{"compound": "Ir2Si", "space_group": "Pnma", "system": "(111) facet", "method": "r²SCAN", "surface energy [J/m²]": 2.4}
{"compound": "Zr3Rh4Te4", "space_group": "P-43m", "method": "r²SCAN", "shear modulus [GPa]": 46, "Young's modulus [GPa]": 122}
{"compound": "CaGe2S2", "space_group": "P-3m1", "method": "r²SCAN", "density [g/cm³]": 3.40, "energy above competing phases [meV/atom]": 34, "cohesive energy [eV/atom]": 4.24}
{"compound": "FeBaO4", "space_group": "Pnma", "experimental value": "volume = 15.08 Å³/atom (diffraction)", "method": "r2SCAN+U", "volume [Å³ per atom]": 15}
{"compound": "Mg8Ge3SiO16", "space_group": "P-4m2", "method": "r²SCAN", "bulk modulus [GPa]": 180}
{"compound": "FeMn4BaGe2Sb", "space_group": "P4/nmm", "method": "r²SCAN", "energy of formation [eV per atom]": -0.4}
{"compound": "K2B3C13", "space_group": "P6/mmm", "method": "r²SCAN", "volume [Å³ per atom]": 13}
{"compound": "Ga4ZnCaO8", "space_group": "F-43m", "method": "HSEsol", "volume [Å³ per atom]": 11}
{"compound": "Mo2Sb2O11", "space_group": "R32", "method": "r2SCAN+rVV10", "density [g/cm³]": 4.73, "energy above competing phases [meV/atom]": 28, "cohesive energy [eV/atom]": 5.05}
{"compound": "RbCu2VSeS3", "space_group": "Ama2", "method": "r²SCAN", "net moment [μB per atom]": 0.0}
{"compound": "ordered Ba0.25Sr2.75Fe2O6", "space_group": "C2/m", "system": "native O interstitial", "method": "r2SCAN+U", "volume that one added O atom takes up [Å³]": -0.2, "change of the cell's net moment with one O atom added [μB]": 0.79, "size of the change of volume on adding one O atom [Å³]": 0.2}
{"compound": "Bi2CaO6", "space_group": "P-31m", "method": "HSEsol", "volume [Å³ per atom]": 14}
{"compound": "YPb2SbO6", "space_group": "C2/c", "method": "r²SCAN", "energy of formation [eV per atom]": -2.1}
{"compound": "V3S4", "space_group": "P1", "experimental value": "V3S4 (P63/m): volume = 16.91 Å³/atom (170 K, diffraction)", "method": "r²SCAN", "volume [Å³ per atom]": 18}
{"compound": "CuPdBa6", "space_group": "P-31c", "system": "(10-10) facet", "method": "r²SCAN", "surface energy [J/m²]": 0.4}
{"compound": "Ge2MoN4", "space_group": "P63/mmc", "method": "r²SCAN", "shear modulus [GPa]": 72, "Young's modulus [GPa]": 174}